PBEsol predicts that Ba2HfZrO6 in P4/mmm, #123 has a density of 7.312 g/cm³, a mean distance to the nearest neighbour of 2.259 Å, a lattice constant a of 4.174 Å, a lattice constant c of 8.348 Å and a mean distance from the Ba site to its 12 nearest neighbours of 2.951 Å. PBE predicts that Pb4HgSnS6 in P-3m1, #164 has a mean electron effective mass of 0.17 m_e. PBE gives Ti3PtAl4 in Pm, #6 a formation energy of -0.51 eV/atom. BLYP gives TaNbCo4 in R-3m, #166 (alternating spin-up and spin-down (11-20) planes) a density of states within about 0.4 eV of the Fermi level of 1.470 states/eV per atom and a largest spin moment on one atom of 0.003 μB. PBE+D3(BJ) predicts that VAsCl in Amm2, #38 has a longest distance from As to its first shell of neighbours of 2.593 Å. rev-vdW-DF2 predicts that InScPI in P4mm, #99 has a volume of 30.0 Å³/atom. r2SCAN predicts that Mn2Fe4HgGe in R-3m, #166 (remark: not the ground state) has a density of states within about 0.2 eV of the Fermi level of 1.014 states/eV per atom, a spin polarisation near the Fermi level of -50.86 % and a largest spin moment on one atom of 2.904 μB. PET-MAD-S 1.6 (machine-learned potential) predicts that BaPd2CTe in P4mm has a volume of 21.4 Å³/atom. AM05 predicts that CsYCdSe3 in Cmcm, #63 (biaxial ε_∥ = -2%, (010) plane) has a calculated smallest direct gap of 2.177 eV. In the lab, CsYCdSe3 (Cmcm) shows an optical gap of 2.54 eV (for light along the 11.1 Å axis, at an unstated temperature, by optical absorption, on a single crystal). GLLB-SC predicts that Li4SiGeO6 in Cm, #8 (+2.4% uniaxial deformation along [001], cell otherwise fixed) (remark: doubtful: the differences between the cells may be largely numerical noise or rounding) has a mean electron effective mass of 0.65 m_e. PBE predicts that YMn6Co6 in C2/m has a formation energy of -0.05 eV/atom. PBE+D3(BJ) gives In2SeS in P3m1, #156 (1.5 GPa) a lowest optical phonon at the zone centre (negative if imaginary) of 26.67 cm⁻¹.